First-principles data

| crystal | space group | system | expt. | method | remark | result |
|---|---|---|---|---|---|---|
| zincblende AlSb | - | structure relaxed with r2SCAN+rVV10 | band gap = 1.6 eV (zincblende, 0 K) | DFT-HSE06 | - | calculated Eg 1.76 eV |
| Tl-2212 (Tl2Ba2CaCu2O8) | - | - | - | DFT-HSE06 | in its own antiferromagnetic order | net spin moment 0.00 μB per atom |
| GdB6 | Pm-3m | - | a = 4.108 Å (cubic, CsCl type) | rVV10 | - | unit cell dimension a 4.116 Å |
| orthorhombic FeSi2 | - | - | formation enthalpy = -19.4 kcal/mol (β-lebeauite, 298 K) | PBE+D3 | - | formation energy per atom -0.56 eV/atom |
| BaAl4Se7 | Pc | - | - | B3LYP | - | calculated minimum direct band gap 3.61 eV |
| cubic SrTiO3 | Pm-3m | - | shear modulus = 116.78 GPa (perovskite, 298 K, Hill average of single-crystal elastic constants, ultrasonic pulse), Young's modulus = 267 GPa, Poisson's ratio = 0.23, C11 = 322 GPa (cubic perovskite, resonant ultrasound spectroscopy), C12 = 100.64 GPa (cubic, single crystal, 298 K) | BEEF-vdW | - | shear modulus of a randomly oriented polycrystal 108 GPa; E_iso 265 GPa; isotropic transverse contraction ratio 0.229; C11 301 GPa; C12 94.1 GPa; C13 94.1 GPa |
| alpha-B6O | - | - | volume = 7.34 Å³/atom (diffraction) | DFT (LDA) | - | volume per atom 7.1 Å3/atom |
| macedonite (PbTiO3) | - | - | - | PBE0 | - | calculated minimum direct band gap 4.66 eV |
| Heusler Ru2MnGe | - | - | - | LAK | - | volume per atom 13.9 Å3/atom |
| CuNb3O8 | P2_1/c | - | - | MS2 | - | formation energy per atom -2.38 eV/atom |
| 2H-SnS2 | P-3m1 | - | refractive index = 2.85 (in the basal plane), size of the birefringence = 0.69 (CdI2 type, single crystal, at 690 nm) | DFT-PBEsol | of the electrons alone, at long wavelengths | refractive index n 2.73; n_max − n_min 0.543 |
| penroseite (NiSe2) | - | - | Debye temperature = 297 K (calorimetric, near 0 K, from T^3 law) | revPBE+D3 | D3 may have made this false | P-wave velocity 4.91 km s⁻¹; vT 2.62 km s⁻¹; Debye temperature (ΘD) 342 K |
| Sn2P2Se6 | P2_1/c | - | - | DFT (LDA) | - | formation energy per atom -0.24 eV/atom |
| B2 TlCl | - | - | zone-centre TO phonon = 63 cm⁻¹ (infrared reflectivity oscillator fit) | optB86b-vdW | - | Γ-point TO mode frequency 58.9 cm^-1 |
| YCd4O(BO3)3 | Cm | - | - | BLYP | - | formation energy per atom -2.11 eV/atom |
| FeB-type YPt | Pnma | - | - | DFT-r2SCAN | - | volume per atom 22.1 Å3/atom |
| double perovskite Ba2MgWO6 | - | - | highest zone-centre phonon = 807 cm⁻¹ (300 K, Raman spectroscopy) | B3LYP | without LO-TO splitting | highest optical phonon frequency at Γ 803 cm^-1 |
| AlB2-type HfB2 | P6/mmm | - | a = 3.14, c = 3.47 Å (C32) | r2SCAN+D3 | - | unit cell dimension a 3.126 Å; c lattice constant 3.464 Å |
| C14 Laves phase NbFe2 | P6_3/mmc | - | - | PBE+D3 | - | μ_spin(Nb) 0.11 μB; μ_spin(Fe) 1.19 μB |
| monoclinic CuF2 | P2_1/c | - | - | r2SCAN+rVV10 | in its own antiferromagnetic order | net spin moment 0.00 μB per atom |
| cattierite (CoS2) | - | - | ordered moment = 0.85 μB (for Co, neutron diffraction) | DFT-PBEsol | - | μ_spin(Co) 0.75 μB |
| alpha-SnS | Pnma | - | a = 11.201, b = 3.988, c = 4.332 Å (powder XRD, on the paper's own axes) | DFT-r2SCAN | - | unit cell dimension a 11.337 Å; b-axis lattice constant 3.960 Å; c lattice constant 4.554 Å |
| Tl3PS4 | Pnma | - | band gap = 2.0 eV (from S K emission and absorption edges, error 0.2 eV, X-ray emission and absorption) | HSEsol | - | calculated Eg 2.64 eV |
| cassiterite (SnO2) | - | - | refractive index = 2.04, size of the birefringence = 0.1 (cassiterite, single crystal, natural gem) | RPBE | of the electrons alone, at long wavelengths | refractive index n 2.23; n_max − n_min 0.0552 |
| SrSeO4 | P2_1/c | structure relaxed at the r²SCAN level | - | r2SCAN with spin-orbit coupling | - | calculated Eg 4.67 eV |
| rocksalt KI | - | - | formation enthalpy = -327.9 kJ/mol, or -1.699 eV/atom (compiled standard enthalpy) | PBE0 | - | formation energy per atom -1.65 eV/atom |
| BaSO4 | Pnma | - | bulk modulus = 58.2 GPa (barite, single crystal, 298 K, adiabatic) | r2SCAN+D4 | - | B0 61 GPa |
| hauerite (MnS2) | Pa-3 | - | a = 6.09 Å (hauerite, pyrite type) | r2SCANh | - | unit cell dimension a 6.088 Å |
| stannite Cu2ZnGeSe4 | - | structure relaxed at the r²SCAN level | Cu2ZnGeSe4 (tetragonal): band gap = 1.63 eV | PBEsol with ACBN0's U's | - | calculated Eg 0.28 eV |
| zincblende CdTe | - | - | formation enthalpy = -22.1 kcal/mol, or -0.479 eV/atom (zincblende) | BLYP | - | formation energy per atom -0.55 eV/atom |
| Li2GeO3 | Cmc2_1 | - | - | DFT-r2SCAN | the highest of several in any direction | zone-centre longitudinal optic mode frequency 903 cm^-1 |
| HgCl | I4/mmm | - | band gap = 3.5 eV | DFT-PBEsol | - | calculated Eg 2.45 eV |